Calculations on ordered Ge$_{0.5}$Si$_{0.5}$O$_2$ (P2$_1$/c) with r2SCAN meta-GGA yield a formation energy of -2.4 eV per atom. With HSE06 hybrid DFT, we obtain for H substituting for O (site 1 of 3) in thortveitite-type Ca2As2O7 (C2/m) (1 in 21) (remark: doubtful: the cell's symmetry or starting geometry may have kept it from a lower structure) a substitution energy of 3.6 eV. With r2SCAN meta-GGA, we obtain for FePtCu$_2$ (I$\bar{4}$m2) a D(E) averaged from about 0.4 eV below to about 0.4 eV above E$_F$ of 0.559 states/eV per atom, an electron spin polarization in an energy window around E$_F$ of -55.84 % and a maximum site-projected spin moment of 3.343 Bohr magnetons. With rSCAN, we obtain for LiAgAl$_2$S$_4$ (I$\bar{4}$) a V/N of 21 Å3/atom. Calculations on RbNa$_2$NiO$_2$ (I4/mmm) with r2SCAN+rVV10 yield a net magnetic moment μ of 0.2 μ_B/atom. Calculations on Ge$_2$Si$_2$C (Imm2) with DFT (PBEsol) (remark: without LO-TO splitting) yield a maximum zone-center phonon frequency (no LO-TO splitting) of 565 cm⁻¹. Calculations on a neutral Pb vacancy (site 2 of 2) in Pb3Sn2S5 (Immm) (30-atom cell, from the pure elements) with PET-MAD-S 1.6 (machine-learned potential) yield a defect formation energy of 1.3 eV. Calculations on Ti$_2$InN (R$\bar{3}$m) with r2SCAN meta-GGA yield a D(E) averaged from about 0.4 eV below to about 0.4 eV above E$_F$ of 0.558 states/eV per atom. With PBEsol+DMFT, we obtain for carbon-site boron (B_C) in tetragonal MnC4N6 (P42/mnm, tetragonal) (with 6.25% boron) (remark: not the ground state) a long-time d-shell moment in the paramagnet (maximum over sites) of 4.788 Bohr magnetons and a largest instantaneous d-shell magnetic moment of 4.809 Bohr magnetons. Calculations on a lead atom occupying a tin lattice site in ordered Sn$_{0.25}$Ge$_{0.375}$Si$_{0.375}$ (Amm2) (substituted fraction x = 1/8) with HSE06 hybrid DFT yield a calculated widest gap in the density of states around E$_F$ of 0.373 eV and a calculated gap between the highest occupied and lowest unoccupied levels of 0.373 eV. With HSE06+D3(BJ), we obtain for the neutral gallium self-interstitial in In$_2$Ga$_2$S$_3$Se$_3$ (Cm) (30-atom supercell, elemental reference states) (remark: doubtful: it includes the strain energy of another functional's geometry) a defect formation energy of 0.0 eV. With HSE06 hybrid DFT, we obtain for a neutral nickel antisite on the copper site in TiNi$_2$Cu (P4/mmm) (simulation box of 32 atoms) a D(E) averaged from about 0.4 eV below to about 0.4 eV above E$_F$ of 0.268 states/eV per atom. Calculations on a tungsten atom occupying a germanium lattice site in GeS$_2$ (P4$_2$/nmc) (substituted fraction x = 1/8) with HSE06+D3(BJ) (remark: doubtful: it includes the strain energy of another functional's geometry) yield a substitution energy of 1.2 eV. With HSE06 hybrid DFT, we obtain for CsZnAs (P$\bar{6}$m2) a m$_e$* of 0.10 m_e. Calculations on Rh$_2$CuAl$_8$ (010) (C2/m) (film thickness 6.8 Å) with HSE06 hybrid DFT yield a calculated band-gap energy of 0.0 eV. Calculations on LaCo$_2$B$_2$ (I4/mmm) with r2SCAN meta-GGA yield a V/N of 13 Å3/atom. With vdW-DF2, we obtain for Sr$_2$MgIn$_2$ (P4/mbm) (remark: doubtful: it includes the strain energy of another functional's geometry) a formation energy of -0.3 eV per atom. With r2SCAN+D3(BJ), we obtain for 1T-NbS$_2$ (P$\bar{3}$m1) a cell parameter a of 3.370 Å and a lattice parameter c of 5.877 Å. Experiment gives NbS2 (P-3m1) a = 3.42, c = 5.938 Å (film, 293 K, synchrotron powder XRD). Calculations on CuInTe2 (I-42d) with M06 yield a calculated widest gap in the density of states around E$_F$ of 1.342 eV and a calculated gap between the highest occupied and lowest unoccupied levels of 1.342 eV. Experiment gives CuInTe2 (I-42d) a band gap of 1.0 eV. With HSE06 hybrid DFT, we obtain for a neutral barium vacancy defect in Ba$_2$Sr$_7$ (P$\bar{3}$m1) (simulation box of 36 atoms) a D(E) averaged from about 0.4 eV below to about 0.4 eV above E$_F$ of 1.284 states/eV per atom. Calculations on Pd$_7$SnP$_2$ (110) (Fmmm) (film thickness 5.9 Å) with PET-OMat-S (machine-learned potential) yield an E$_{surf}$ of 1.0 J m⁻². With r2SCAN meta-GGA, we obtain for Co7Ge3Si (P3m1) a maximum site-projected spin moment of 1.832 Bohr magnetons. Calculations on a neutral Co vacancy (next to 4 Co, 2 Nb, 4 Ru and 2 Ta) in Ta2NbRu4Co5 (Pm) (24-atom cell, from the pure elements) with r2SCAN meta-GGA yield a defect formation energy of 1.9 eV. With r2SCAN meta-GGA, we obtain for VCoGe (010) (Pnma) (film thickness 5.5 Å) (remark: doubtful) a net magnetic moment μ of 0.7 μ_B/atom. With HSE06 hybrid DFT, we obtain for MgLa$_3$Al$_2$ (P$\bar{3}$m1) a D(E) averaged from about 0.4 eV below to about 0.4 eV above E$_F$ of 0.553 states/eV per atom. With rev-vdW-DF2, we obtain for a neutral carbon vacancy defect in GeSi$_6$C (Pmm2) (simulation box of 32 atoms) a D(E) averaged from about 0.4 eV below to about 0.4 eV above E$_F$ of 0.174 states/eV per atom. Calculations on a neutral silver vacancy defect (next to 12 Ag) in Ag$_7$Cu (Cmmm) (simulation box of 32 atoms) with HSE12s (remark: doubtful) yield a D(E) averaged from about 0.4 eV below to about 0.4 eV above E$_F$ of 0.220 states/eV per atom. Calculations on Au$_4$Cu$_2$LiZn$_2$ (C2/m) with r2SCAN meta-GGA yield a formation energy of -0.2 eV per atom. Calculations on a neutral Co vacancy (next to 6 Co and 8 Ga) in RhCo4Ga5 (P4/mmm) (40-atom cell) with r2SCAN meta-GGA (remark: doubtful) yield a total magnetic moment per cell of 7.182 Bohr magnetons. Calculations on P substituting for N (site 3 of 6) in Sc4In3AlN8 (Pmm2) (1 in 16) with SevenNet-l3i5 (machine-learned potential) yield a substitution energy of 2.2 eV. With r2SCAN meta-GGA, we obtain for an antimony atom occupying a tin lattice site in Y$_5$Sn$_3$ (P6$_3$/mcm) (substituted fraction x = 1/12) a cell parameter a of 8.959 Å, a lattice parameter c of 6.572 Å, an average distance from the dopant site to its 11 nearest neighbors of 3.373 Å and a relative change in volume per atom of -0.281 %. With BEEF-vdW, we obtain for Ru$_3$CoNiAl$_5$ (110) (P4mm) (film thickness 8.3 Å) a calculated band-gap energy of 0.0 eV.